Calculated properties

Experiment gives Hf0.5Ti0.5O2 (orthorhombic, Pbcn) an optical gap of 3.42 eV (film, as deposited, indirect allowed transition, XPS Hf:Ti 0.48:0.52, optical absorption).
Task: estimate the r2SCAN result for the (001) ordered Hf$_{0.5}$Ti$_{0.5}$O$_{2}$ surface in C2/m (12.9-Å-thick slab).
Answer: theoretical E$_{gap}$ 3.61 eV

Task: estimate the HSEsol result for Cu$_{2}$BiSbS$_{4}$ in Pmn2$_{1}$.
Answer: theoretical E$_{gap}$ 1.35 eV

Q: What does HSE03 give for Sc5GaN6 in P-62m?
A: The theoretical E$_{gap}$ is 1.70 eV.

Task: estimate the HSE06 result for the (001) ReSTe surface in F$\bar{4}$3m (10.0-Å-thick slab) (remark: doubtful: the k-mesh, or the interpolation on it, may be too coarse).
Answer: theoretical E$_{gap}$ 0.00 eV

Task: estimate the optB88-vdW result for the (100) Ga$_{2}$AlSbAs$_{2}$ surface in I$\bar{4}$m2 (4.1-Å-thick slab).
Answer: theoretical E$_{gap}$ 1.06 eV

In the lab, bulk GeTe (R3m) shows an optical gap of 0.8 eV (crystalline, approximate absorption edge, probably Burstein-shifted above the true gap).
Q: What does rev-vdW-DF2 give for a sheet of GeTe in Ibam (2-layer-thick film) (remark: doubtful: the gap is so narrow that the bands may be crossed or inverted)?
A: The theoretical E$_{gap}$ is 0.09 eV.

Measurements on Cd0.5Zn0.5Se (alloy, F-43m) find a band gap of 2.1 eV (experimental value quoted from Adachi's 2009 compilation).
Task: estimate the AM05 result for ordered Cd$_{0.5}$Zn$_{0.5}$Se in Pmn2$_{1}$.
Answer: theoretical E$_{gap}$ 0.68 eV

Task: estimate the PBE result for Hf$_{2}$ZrSi$_{3}$N$_{8}$ in P1.
Answer: theoretical E$_{gap}$ 2.69 eV